{"compound": "monoclinic Sr2PdMoO6", "space_group": "C2/m", "method": "r2SCAN", "elastic stiffness constant C11 [GPa]": 151, "elastic stiffness constant C12 [GPa]": 67.7, "elastic stiffness constant C13 [GPa]": 66.2, "elastic stiffness constant C22 [GPa]": 247, "elastic stiffness constant C23 [GPa]": 136, "elastic stiffness constant C33 [GPa]": 275}
{"compound": "Mg3Pd4Ga4", "space_group": "Immm", "method": "r2SCAN", "reflectance at a wavelength of 450 nm [%]": 62, "reflectance at a wavelength of 550 nm [%]": 73, "reflectance at a wavelength of 633 nm [%]": 74, "reflectance at a wavelength of 650 nm [%]": 74}
{"compound": "cubic TlCuCr4Se8", "space_group": "F-43m", "method": "r2SCAN", "avg. Bader charge (Tl) [e]": 0.76, "avg. Bader charge (Cu) [e]": 0.49, "avg. Bader charge (Cr) [e]": 1.27, "avg. Bader charge (Se) [e]": -0.79}
{"compound": "monoclinic BaErAgS3", "space_group": "C2/m", "method": "r2SCAN", "average volume per atom [Å^3/atom]": 24.4, "expt.": "volume 24.02 Å³/atom (diffraction)"}
{"compound": "monoclinic IrSbTe", "space_group": "P21/c", "method": "r2SCAN", "computed bandgap energy [eV]": 0.09}
{"compound": "monoclinic Sr2Tc2Si2C", "space_group": "C2/m", "method": "r2SCAN", "real part of the relative permittivity at 633 nm": 4.6, "imaginary relative permittivity (2nk) at 633 nm": 15}
{"compound": "tetragonal Cu4Zn8Sn", "space_group": "I4/mmm", "method": "r2SCAN", "elastic stiffness constant C11 [GPa]": 158, "elastic stiffness constant C12 [GPa]": 64.1, "elastic stiffness constant C13 [GPa]": 83.6, "elastic stiffness constant C33 [GPa]": 135, "elastic stiffness constant C44 [GPa]": 3.7, "elastic stiffness constant C66 [GPa]": 1.7}
{"compound": "cubic RuIrZnSn", "space_group": "F-43m", "method": "r2SCAN", "bulk modulus [GPa]": 217}
{"compound": "tetragonal Y2CoPt3Si4", "space_group": "P-4m2", "method": "r2SCAN", "average volume per atom [Å^3/atom]": 16.6}
{"compound": "hexagonal MnCu3", "space_group": "P63/mmc", "method": "r2SCAN", "elastic stiffness constant C11 [GPa]": 209, "elastic stiffness constant C12 [GPa]": 120, "elastic stiffness constant C13 [GPa]": 78.4, "elastic stiffness constant C33 [GPa]": 255, "elastic stiffness constant C44 [GPa]": 41.3}
{"compound": "tetragonal Nb4VNi4P4", "space_group": "I4/m", "method": "r2SCAN", "interband contribution to ε_2 at 3 eV": 16, "interband contribution to ε_2 at 5 eV": 11}
{"compound": "tetragonal CrSi2", "space_group": "I4/mmm", "method": "r2SCAN", "Cr-3d N(E_F) per eV per Cr atom": 0.13, "Si-3p N(E_F) per eV per Si atom": 0.016}
{"compound": "tetragonal TlInNpCl6", "space_group": "P42nm", "method": "r²SCAN+U", "size of the spin moment per neptunium atom with spin-orbit interaction included [Bohr magnetons]": 2.74, "total spin magnetization with SOC [μB per formula unit]": 2.87}
{"compound": "C15b YMgNi4", "method": "r²SCAN + SOC", "Ni orbital moment for magnetization along the a axis [Bohr magnetons]": 0.012}
{"compound": "Pr2GeI2", "space_group": "P-3m1", "method": "HSE06", "remark": "4f levels left out", "computed smallest direct band-gap energy E_g,dir [eV]": 0.68}
{"compound": "hexagonal HfNi3Ga2", "space_group": "P63/mmc", "method": "r2SCAN", "formation enthalpy [eV atom⁻¹]": -0.53}
{"compound": "trigonal Tl3CaCd2F9", "space_group": "P-3m1", "method": "r2SCAN", "electron DOS effective mass [m_e]": 1.2, "effective density of states for electrons at room temperature [cm^-3]": 3.4e+19, "energy difference between the first and second conduction bands [eV]": 0.76, "m_h* [m_e]": 3.9, "hole density-of-states effective mass [m_e]": 14, "effective density of states at the valence band edge at room temperature [cm^-3]": 1.3e+21}
{"compound": "Ti2NbS6", "space_group": "C2/m", "method": "r²SCAN+rVV10", "remark": "metallic, and in good metals electrons carry most of the heat", "Pugh's ratio B/G": 1.93, "v_l [km/s]": 4.52, "transverse sound velocity [km/s]": 2.51, "Debye velocity [km/s]": 2.79, "Debye temperature θ_D [K]": 307, "minimum lattice contribution to the thermal conductivity [W m-1 K-1]": 0.72}
{"compound": "LaBi6O4(PO4)4", "space_group": "P-1", "method": "r2SCAN", "5d-projected electron count per La site in the occupied bands": 1.0, "DOS-weighted average of E − E_VBM over occupied La 5d states [eV]": -5.92, "4f-projected electron count per La site in the occupied bands": 0.2, "DOS-weighted average of E − E_VBM over occupied La 4f states [eV]": -4.68, "6s-projected electron count per Bi site in the occupied bands": 1.8, "DOS-weighted average of E − E_VBM over occupied Bi 6s states [eV]": -10.67}
{"compound": "trigonal CaAg2Te2", "space_group": "P-3m1", "method": "r²SCAN+rVV10", "4d-projected electron count per Ag site in the occupied bands": 9.9, "DOS-weighted average of E − E_VBM over occupied Ag 4d states [eV]": -4.09, "5s-projected electron count per Te site in the occupied bands": 1.8, "DOS-weighted average of E − E_VBM over occupied Te 5s states [eV]": -11.22, "5p-projected electron count per Te site in the occupied bands": 5.1, "DOS-weighted average of E − E_VBM over occupied Te 5p states [eV]": -2.62}
{"compound": "monoclinic C2H8CaN8O6", "space_group": "C2/c", "method": "r²SCAN+rVV10", "avg. Bader vol. (Ca) [Å³]": 11.7, "avg. Bader vol. (C) [Å³]": 7.6, "avg. Bader vol. (O) [Å³]": 16.5, "avg. Bader vol. (N) [Å³]": 11.2, "avg. Bader vol. (H) [Å³]": 1.9}
{"compound": "tetragonal KTlBr2", "space_group": "P4/mmm", "method": "r²SCAN+rVV10", "bulk modulus [GPa]": 20}
{"compound": "monoclinic Sr2Au2Ga", "space_group": "C2/c", "method": "r2SCAN", "DOS at the Fermi level (SOC included) [per eV per atom]": 0.62}
{"compound": "orthorhombic Rb2AgCaCl5", "space_group": "Cmc21", "method": "r²SCAN+rVV10 shifted to the HSE06 gap", "E_onset (direct absorption, α = 1/μm) [eV]": 4.75, "computed energy difference ΔE (absorption onset minus band gap) [eV]": 0.13, "E_onset (direct absorption, α = 10/μm) [eV]": 6.68, "α at 589 nm (direct transitions only) [per μm]": 0.00, "theoretical maximum power conversion efficiency of a 0.5 μm thick solar cell from direct absorption [%]": 0.0}